- GaAlNAs (Pmm2, #25), +0.75% [100] uniaxial strain: PET-OMat-S (machine-learned potential) volume 17 Å^3/atom
- In3La intermetallic (Pm-3m, #221): DFT (r2SCAN) volume 27 Å^3/atom
- Si8C7Ge (Pm, #6): PET-OMat-S (machine-learned potential) volume 12 Å^3/atom
- SnGe2SiO8 (Immm, #71), +3% [001] uniaxial strain: rigid-ion Morse (force field) volume 10 Å^3/atom
- Cu3Pt (Imm2): MACE-MPA-0 (machine-learned potential) volume 13 Å^3/atom
- SnSSe (P6_3mc, #186): PBE+D3(BJ) volume 23 Å^3/atom
- YCuOS (Pmm2), at 10 GPa: MACE-MPA-0 (machine-learned potential) volume 16 Å^3/atom
- CoAuSe4 (cobalt gold selenide) (P2_1/c, #14), +2% (001) biaxial strain: PET-MAD-S 1.6 (machine-learned potential) volume 20 Å^3/atom
- GdCu5 (P6/mmm): DFT (r2SCAN) volume 15 Å^3/atom [expt.: volume = 14.93 Å³/atom (diffraction)]
- B1 indium mononitride: DFT (r2SCAN) volume 13 Å^3/atom [expt.: InN (P63mc): volume = 15.39 Å³/atom (diffraction)]
- SbTaS4 (Cm, #8), under 4.5 GPa pressure: DFT (LDA) volume 19 Å^3/atom
- TaNbW2 intermetallic (P2/m, #10): MACE-MPA-0 (machine-learned potential) volume 17 Å^3/atom
- beta-trisilicon tetranitride: DFT (r2SCAN) volume 10 Å^3/atom [expt.: volume = 10.39 Å³/atom (150 K, diffraction)]
- NiMoP2 (nickel molybdenum phosphide) (P6_3/mmc, #194): MACE-MPA-0 (machine-learned potential) volume 13 Å^3/atom
- SrAl2HfO6 (strontium aluminum hafnium oxide) (P4/mmm, #123), under 6 GPa pressure: MACE-MPA-0 (machine-learned potential) volume 10 Å^3/atom
- IrAgCu4 intermetallic (Pm, #6): DFT-PBEsol volume 13 Å^3/atom
- dicesium trisulfide (Cmc2_1, #36): DFT-PBEsol volume 33 Å^3/atom [expt.: volume = 34.21 Å³/atom (diffraction)]
- In2CuSn intermetallic (C2/m, #12), under 0.5 GPa pressure: PET-OMat-S (machine-learned potential) volume 23 Å^3/atom
- face-centered cubic gold: DFT (r2SCAN) volume 18 Å^3/atom [expt.: volume = 16.88 Å³/atom (293 K, diffraction)]
- tetragonal caesium superoxide, -2% (001) biaxial strain: DFT (r2SCAN) volume 22 Å^3/atom [expt.: unstrained CsO2 (I4/mmm): volume = 24.55 Å³/atom (diffraction)]
- titanium(IV) oxide (anatase): MACE-MPA-0+D3(BJ) (machine-learned potential) volume 12 Å^3/atom [expt.: volume = 11.37 Å³/atom (298 K, diffraction)]
- Ba2VCrO6 (barium vanadium chromium oxide) (P4/mmm, #123): CHGNet 0.3.0 (machine-learned potential) volume 13 Å^3/atom
- PbSnSb2 (lead tin antimonide) (R3m, #160), under 2 GPa pressure: PBE+D3(BJ) volume 37 Å^3/atom
- PtNiGe2 (Pmc21): DFT-PBE volume 15 Å^3/atom
- CrMn3Ge4 (R3): PET-OMat-S (machine-learned potential) volume 14 Å^3/atom
- Ta3NbC4 (Cmmm), +1.5% uniaxial strain along [001]: DFT-PBE volume 11 Å^3/atom
- In3Al2P5 (indium aluminum phosphide) (R3m, #160): PET-OMat-S (machine-learned potential) volume 24 Å^3/atom
- IrCoNiAl3 intermetallic (P3m1, #156): vdW-DF-cx volume 12 Å^3/atom
- PtCuAl2 intermetallic (P2/m, #10), +1.5% (001) biaxial strain: MACE-MPA-0 (machine-learned potential) volume 15 Å^3/atom
- Au4Pb2P3Sb (Cm, #8), +2% [100] uniaxial strain: PET-MAD-S 1.6 (machine-learned potential) volume 24 Å^3/atom
- SnSi5C6 (Cm), -2% biaxial strain in the (001) plane: SevenNet-l3i5 (machine-learned potential) volume 11 Å^3/atom
- In2Ga2SSe3 (P3m1): PBE+D3(BJ) volume 26 Å^3/atom